NaP3O8 (#12) | DFT-LDA | hole effective mass (harmonic mean over directions): 1.601 m_e
MgSc2ZrO6 (R3) | MS0 | electron band mass: 2.02 m_e
TaNbN2 (P-3m1) | GGA-PBEsol | DOS near E_F (about ±0.2 eV): 0.277 states/eV per atom | mean magnitude of the group velocity on the Fermi surface: 4.336 10⁵ m/s
LuV2O6 (C2/m) | GGA-PBEsol | theoretical band gap: 0.00 eV
Cs2NiCl5 (P4/mmm) | r²SCAN | magnetization M: 0.00 μB per atom
PdPbF6 (#166) | GGA-PBEsol | volume: 13.3 Å³/atom
YTiMoIr2 (#119) | HSE03 | lowest zone-centre optic mode frequency (negative when imaginary): 115.8 cm^-1
rocksalt indium(III) phosphide (#225) | WC | E_f: -0.03 eV per atom [experiment: InP (F-43m): formation enthalpy -88.7 kJ/mol (298 K)]
Sc4AuCu2Ga (#166) | DFT-LDA (remark: doubtful: it includes the strain energy of another functional's geometry) | E_f: -0.51 eV per atom
CsKInBi (#160), at 2 GPa | HSE12s | theoretical lowest direct bandgap: 1.042 eV
antifluorite K2ReCl6 (Fm-3m), +1.5% uniaxial strain along [001] | r²SCAN (remark: not the ground state) | volume: 26.7 Å³/atom [experiment: unstrained K2ReCl6 (Fm-3m): volume 26.64 Å³/atom (diffraction)]
Ru2NiAl3 (P4/mmm) | vdW-DF2 | DOS near E_F (about ±0.2 eV): 0.539 states/eV per atom
Ti2MoCo6Al3 (#123) | GGA-PBEsol | unit-cell parameter a: 2.829 Å | lattice constant c: 17.91 Å | D_calc: 7.255 g/cm³ | average nearest-neighbor distance: 2.473 Å
Rb2FeF5 (#123), -3% uniaxial strain along [001] | GGA-PBEsol (remark: doubtful: two programs disagree under PBEsol) | theoretical band gap: 1.36 eV
Co5Si3 (Cmmm), on the lattice of Co5Ge3 | r²SCAN | magnetization M: 0.50 μB per atom
Nb3WAl2C2 (P3m1) | HSE12s (remark: without LO-TO splitting) | top zone-centre optical mode: 681 cm^-1
Pb2CdS2Se (#44), +2.25% shear strain between [001] and [100] | evGW0@r2SCAN | theoretical lowest direct bandgap: 1.660 eV
Mo2Al3 (#139), at 4.5 GPa | r²SCAN | volumetric change: -2.735 %
TiSOCl6 (#2), at 2 GPa | rev-vdW-DF2 | electron band mass: 1.92 m_e
27H-silicon carbide, -0.5% biaxial strain in the (0001) plane | HSE | volume: 10.2 Å³/atom [experiment: unstrained SiC (R3m): volume 10.33 Å³/atom (diffraction)]
GdCo2Ge2 (I4/mmm), +4.5% shear strain between [001] and [100] | r²SCAN (remark: doubtful: the result may have an error that comes from the set-up or the analysis) | highest spin magnetic moment among all atomic sites: 7.153 μB
Ag6ZnGa (#187), at 6 GPa | r²SCAN | volume: 15.9 Å³/atom
Sn4Ge4SeSTe6 (#6) | DFT-LDA | theoretical band gap: 0.42 eV
InPb2 (#139) | LDA (VWN) (remark: doubtful) | mean magnitude of the group velocity on the Fermi surface: 11.34 10⁵ m/s
CaPdBN (#129), +1% biaxial strain in the (110) plane | r²SCAN (remark: doubtful) | elastic strain energy: 2.323 meV per atom
sodium hexafluoroiridate(IV) (Na2IrF6) (#162), +0.5% biaxial strain in the (0001) plane | MACE-MPA-0 (machine-learned potential) | volume: 14.3 Å³/atom
CuBiTe2 (#122) | SevenNet-0 (machine-learned potential) | volume: 34.3 Å³/atom
Cs2RbTaS2Se2 (#42) | HSE | theoretical band gap: 3.35 eV
ordered AlAs0.875Sb0.125 (#146) | MACE-MPA-0+D3(BJ) (machine-learned potential) | lowest zone-centre optic mode frequency (negative when imaginary): 82.12 cm^-1
ordered AlAs0.8Sb0.2 (#82), +2.25% uniaxial strain along [001] | vdW-DF2 | theoretical band gap: 0.93 eV
A15 V3Ni, -2% uniaxial strain along [111] | SG4 | volume: 12.2 Å³/atom
Zr8C4S (#115) | SCAN (remark: doubtful: it includes the strain energy of another functional's geometry) | E_f: -0.87 eV per atom